With r²SCAN, we obtain for W15Ge (space group Pm-3m) a theoretical density of 18.60 g/cm³, an atomisation energy per atom of 7.63 eV/atom and a DOS at the Fermi level of 0.381 per eV per atom.
Calculations on Hf2C (space group P42/mnm) with r²SCAN yield a total magnetic moment per atom of 0.0 Bohr magnetons per atom.
Calculations on a (001)-oriented surface of Sr23HgZr4O32 (space group Cmmm) with r²SCAN yield a specific surface energy of 0.7 J m⁻².
With r²SCAN, we obtain for LiMnIrSb (space group F-43m) a largest local moment of 3.93 μ_B, a spontaneous magnetization of 0.76 T, a magnitude of the spin polarisation of the Fermi-level density of states of 95 % and a magnetic energy difference ΔE = E_other − E_FM (lowest-energy other order) of 32 meV per magnetic atom.
Calculations on ZrTe3O8 (space group Ia-3) with HSEsol yield a total magnetic moment per atom of 0.0 Bohr magnetons per atom.
Calculations on Li2Ta7C6N2 (space group C2/m) with r²SCAN yield a theoretical density of 11.82 g/cm³, an energy above the convex hull of competing phases of 88 meV per atom, an atomisation energy per atom of 7.41 eV/atom and a DOS at the Fermi level of 0.30 per eV per atom.
Calculations on NaNd12Te14 (space group Pmm2) with r2SCAN+rVV10 yield a Wulff-shape surface energy Σγ_hkl A_hkl/ΣA_hkl of 0.43 J m⁻², a largest {hkl} Wulff area fraction of 62 %, a flatness of the Wulff polyhedron of 2.93, a crystal elongation from the Wulff construction of 1.06, an ECS sphericity of 0.73 and an E_f of a 5 nm nanoparticle of -1.511 eV/atom.
Calculations on orthorhombic calcium titanium oxide (space group Pnma) (ion: H, by: interstitial, directions: 3) with a learned potential (on structures that it relaxed and DFT didn't) yield a ML-potential 3D percolation barrier for interstitial H migration of 0.55 eV.
Calculations on the (113) surface of HfRuIrIn (space group P42/mmc) with r²SCAN yield a workfunction of 4.2 eV.
With GGA-PBEsol, we obtain for Zn12As7Te2 (space group C2/m) a K_0 of 62 GPa.
With r²SCAN, we obtain for Ca17CuMo5ReO36 (space group P1) a formation enthalpy of -2.8 eV/atom.
When La2Zr2O7 (Fd-3m) is measured, the bulk modulus is 168 GPa (powder, synchrotron XRD in a diamond anvil cell). Calculations on pyrochlore-type lanthanum zirconium oxide with r2SCAN+rVV10 yield a K_0 of 173 GPa.
With r²SCAN, we obtain for a (301)-oriented surface of LuHf2Pt3SnGeBi (space group C2221) a specific surface energy of 1.6 J m⁻².
With r²SCAN, we obtain for a (11-20)-oriented surface of TiVO3 (space group R3c) a specific surface energy of 1.7 J m⁻².
With HSE, we obtain for Tl15Sr16AuBr32Cl16 (space group Cmm2) a calculated VBM–CBM gap of 4.5 eV.
With HSE, we obtain for ScHf4TaO12 (space group Cmm2) a calculated VBM–CBM gap of 5.3 eV.
With HSE, we obtain for CdZnBe3S5 (space group P1) a calculated smallest direct gap of 4.41 eV.
Calculations on Sc2Hf4Ta2C7 (space group P-3m1) with r²SCAN yield a theoretical density of 10.64 g/cm³, an energy above the convex hull of competing phases of 9 meV per atom, an atomisation energy per atom of 7.78 eV/atom and a DOS at the Fermi level of 0.23 per eV per atom.
Experimentally, GaAs (F-43m) has a cohesive energy of 3.26 eV per atom. Experimentally, GaAs (zincblende, F-43m) has a density of 5.32 g/cm³ (300 K). With r²SCAN, we obtain for wurtzite GaAs (space group P63mc) a theoretical density of 5.27 g/cm³, an energy above the convex hull of competing phases of 11 meV per atom and an atomisation energy per atom of 3.29 eV/atom.
Calculations on Dy15Mg2I16Cl31 (space group P1) with HSE (remark: 4f levels left out) yield a calculated VBM–CBM gap of 2.6 eV.
Calculations on H(i) in LiHfPd (space group P4/nmm) with r²SCAN yield a binding energy for single-H insertion of 0.91 eV, a lattice volume expansion due to a single hydrogen interstitial of 2.1 Å³ and a M_tot(host cell + one H atom) − M_tot(host cell) of 0.00 μ_B.
Experimentally, Sb2O5 (C2/c) has a density of 6.7 g/cm³. Experimentally, Sb2O5 (phase not stated) has a band gap of 3.0 eV (anodic passive film on the metal). With HSE, we obtain for diantimony pentoxide (space group P21/c) a calculated smallest direct gap of 2.72 eV, a calculated SOC-corrected band gap of 2.72 eV, a theoretical density of 6.22 g/cm³ and an energy above the convex hull of competing phases of -101 meV per atom.
Calculations on Ni2Cu2Zn3Ge (space group P4/mmm) with r2SCAN+rVV10 yield a K_0 of 155 GPa.
With r²SCAN, we obtain for the (120) surface of MnGaN2 (space group Pna21) (remark: may be polar) a specific surface energy of 1.5 J m⁻².
With r²SCAN, we obtain for PbTeI6 (space group P-31c) a formation enthalpy of -0.4 eV/atom.
Calculations on CoTa3Se6 (space group P6322) with r²SCAN yield a total magnetic moment per atom of 0.0 Bohr magnetons per atom.
With r2SCANh, we obtain for Cu16Sb2Si7Se23 (space group P1) a total magnetic moment per atom of 0.0 Bohr magnetons per atom.
With r2SCAN+U, we obtain for Cs8Mo3O12(AsO4) (space group P-1) a modulus of elasticity in shear of 9 GPa and an elastic modulus of 23 GPa.
With HSE, we obtain for Ba2MgH2O2 (space group I4/mmm) a total magnetic moment per atom of 0.0 Bohr magnetons per atom.
With r2SCAN, harmonic, we obtain for ZnWN2 (space group P63mc) a minimum optical phonon frequency at q = 0 (r2SCAN, imaginary given as negative) of 50 1/cm, a r2SCAN wavenumber of the highest optical mode at Γ excluding the non-analytical term of 873 1/cm, an ω_min at cell-doubling q-points (r2SCAN, negative if imaginary) of 35 1/cm, a softest unstable phonon frequency calculated with the r2SCAN functional (negative, or 0 if there is none) of 0 1/cm, a r²SCAN maximum phonon frequency ω_max of 873 1/cm and a mode-averaged phonon frequency ω_avg from the r2SCAN meta-GGA of 395 1/cm.
Calculations on Ag12Mo4O17 (space group P2/m) with r2SCAN+U yield an average volume per atom of 15 Å³/atom.
With r²SCAN, we obtain for a (041)-oriented surface of CuGaAlO2(PO4) (space group Cc) a specific surface energy of 0.7 J m⁻².